First-principles data

vdW-DF-cx predicts that Ba2OCl2 [Ibam] has a cell volume per atom of 28.3 Å^3/atom.
When unstrained Ag3Sn (Pmmn) is measured, the volume is 18.49 Å³/atom (diffraction). CHGNet 0.3.0 (machine-learned potential) predicts that epsilon-Ag3Sn [Pmmn] (+1.6% biaxial strain in the (010) plane) has a cell volume per atom of 19.7 Å^3/atom.
LDA predicts that MoFeGa2Ge2 [P-4m2] (-0.8% uniaxial strain along [100]) has a cell volume per atom of 15.1 Å^3/atom.
Experimentally, SrTiO3 (Pm-3m) has a volume of 11.91 Å³/atom (diffraction). r2SCAN gives cubic SrTiO$_{3}$ a cell volume per atom of 12.0 Å^3/atom.
Experiment gives LiNbO3 (R-3c) a volume of 10.29 Å³/atom (diffraction). SevenNet-0+D3(BJ) (machine-learned potential) gives paraelectric LiNbO$_{3}$ a cell volume per atom of 10.9 Å^3/atom.
SevenNet-l3i5 (machine-learned potential) predicts that monoclinic TiRu$_{3}$O$_{8}$ [P2/m, #10] ((001)-plane biaxial strain: -3%) has a cell volume per atom of 10.6 Å^3/atom.
PET-OMAD-S (machine-learned potential) gives cubic HgSe$_{2}$ [Pa$\bar{3}$, #205] a cell volume per atom of 25.0 Å^3/atom.
PBEsol predicts that tetragonal In$_{2}$AlAs$_{3}$ [I$\bar{4}$m2, #119] (uniaxial strain ∥ [110]: -1%) has a cell volume per atom of 26.2 Å^3/atom.
LDA predicts that trigonal ReMoWS$_{9}$ [P3m1, #156] has a cell volume per atom of 24.3 Å^3/atom.
MACE-MPA-0 (machine-learned potential) gives La3Ti2N3O4 [I-4m2] (+2% uniaxial strain along [110]) a cell volume per atom of 13.6 Å^3/atom.
LDA predicts that monoclinic YSc$_{2}$N$_{3}$ [C2/m, #12] (uniaxial strain ∥ [010]: -1.5%) has a cell volume per atom of 11.8 Å^3/atom.
PET-OMat-S (machine-learned potential) gives tetragonal YCo$_{2}$Ge$_{2}$ [I4/mmm, #139] a cell volume per atom of 15.9 Å^3/atom.
PBE gives AlGaMgS4 [R3m] a cell volume per atom of 20.9 Å^3/atom.
MACE-MPA-0 (machine-learned potential) gives PbVO2S [P4/mmm] (at 3 GPa) a cell volume per atom of 15.6 Å^3/atom.
LDA gives monoclinic ordered GeS$_{0.75}$Se$_{1.25}$ [C2, #5] ((001)-plane biaxial strain: +2%) a cell volume per atom of 25.1 Å^3/atom.
PET-OMAD-S (machine-learned potential) gives orthorhombic ZrNbTi$_{2}$Si$_{4}$ [Pmmm, #47] (under an applied pressure of 2.5 GPa) a cell volume per atom of 15.1 Å^3/atom.